| compound | symmetry | case | functional | remark | result | experiment |
|---|---|---|---|---|---|---|
| TaPt3 | Pmmn | (100) surface, 9.1 Å film | r2SCAN | - | work function 5.07 eV | - |
| ordered In0.6Ga0.4P | I-4m2, no. 119 | (100) facet, 8.2 Å slab | PBE | - | electron affinity 3.91 eV | - |
| Rh | Fm-3m | - | PBEsol | - | volume 13.6 Å³/atom | volume = 13.75 Å³/atom (diffraction) |
| ZnCdSn2O6 | Cm, no. 8 | - | PBE | - | transverse speed of sound in a polycrystal 2.922 km/s; elastic Debye temperature 405.1 K | - |
| TiTe2 | R3m, no. 160 | two-dimensional crystal, 1L | LDA | - | electron affinity 5.38 eV | - |
| ZrPtS2Se2 | P3m1, no. 156 | substitutional As on the S site (AsS) (next to 3 Zr), substitution level 1/8 | LDA | doubtful: it includes the strain energy of another functional's geometry | substitution energy 2.14 eV | - |
| ordered In0.2Ga0.8Sb | Cm, no. 8 | substitutional Zn on the Ga site (ZnGa) (site 3 of 4), dopant: Zn, 12.5% | LDA | - | theoretical gap between filled and empty levels 0.000 eV | - |
| WMo2 | P-3m1 | (0001) surface, 10.9 Å film | MACE-MPA-0 (machine-learned potential) | - | surface energy 3.30 J/m2 | - |
| Ba3ZrSnO7 | I4mm, no. 107 | neutral vacant O site (VO) (next to 1 Sn), 24 atoms/cell | HSE06@PBE | - | theoretical widest gap near the Fermi level 1.725 eV; theoretical gap between filled and empty levels 1.725 eV | - |
| TaTiRu2 | P4/mmm | (110) surface, 8.7 Å film | PBEsol | - | surface energy 2.54 J/m2 | - |
| IrPtSi2 | Pmn21 | - | vdW-DF-cx | doubtful: it includes the strain energy of another functional's geometry | formation energy -0.74 eV/atom | - |
| orthorhombic OsB2 | Pmmn, no. 59 | (100) facet, 5.7 Å slab | PET-MAD-S 1.6 (machine-learned potential) | - | surface energy 2.70 J/m2 | - |
| HfFeSe | F-43m, no. 216 | (110) facet, 6.1 Å slab | PET-OMAD-S (machine-learned potential) | - | surface energy 1.34 J/m2 | - |
| LaNi2Ge2 | I4/mmm | - | AM05 | - | density of states within about 0.2 eV of the Fermi level 0.799 states/eV per atom | - |
| Ga3AsSb2 | Imm2, no. 44 | neutral antisite As on the Ga sublattice (AsGa) (next to 2 As and 2 Sb), 30-atom cell, chemical potentials of the pure elements | PET-OMAD-S (machine-learned potential) | - | formation energy 1.37 eV | - |
| B2 FeAl | - | (110) facet, 10.3 Å slab | PBEsol | - | magnetic moment 0.61 μB/atom | - |
| Zr4TaC5 | I4/mmm, no. 139 | (110) facet, 9.2 Å slab | PBE | - | work function 3.65 eV | - |
| PdSeS | Pca2_1, no. 29 | (100) facet, 11.7 Å slab | PET-MAD-S 1.6 (machine-learned potential) | - | surface energy 0.71 J/m2 | - |
| HfZr2S6 | P-3m1 | neutral Hf vacancy, 36-atom cell, from the pure elements | PBE | doubtful: it includes the strain energy of another functional's geometry | formation energy 3.36 eV | - |
| Zr6CN3 | R3, no. 146 | substitutional S on the N site (SN) (site 1 of 3), substitution level 1/9 | SevenNet-0 (machine-learned potential) | - | substitution energy 0.67 eV | - |
| TiNbSi4 | F222, no. 22 | - | LDA | doubtful: it includes the strain energy of another functional's geometry | formation energy -0.65 eV/atom | - |
| Ga3Sc2AlP3N3 | Cm, no. 8 | - | PBEsol | doubtful | electron effective mass 0.45 m_e | - |
| PtS2 | P-3m1 | sheet, 2 layers | PBE+D3(BJ) | - | cleavage energy 0.62 J/m2 | - |
| BN | P-6m2, no. 187 | two-dimensional crystal, layer count 2 | PBE0@PBE | doubtful | electron affinity 0.65 eV | BN (cubic, F-43m): electron affinity = -0.3 eV |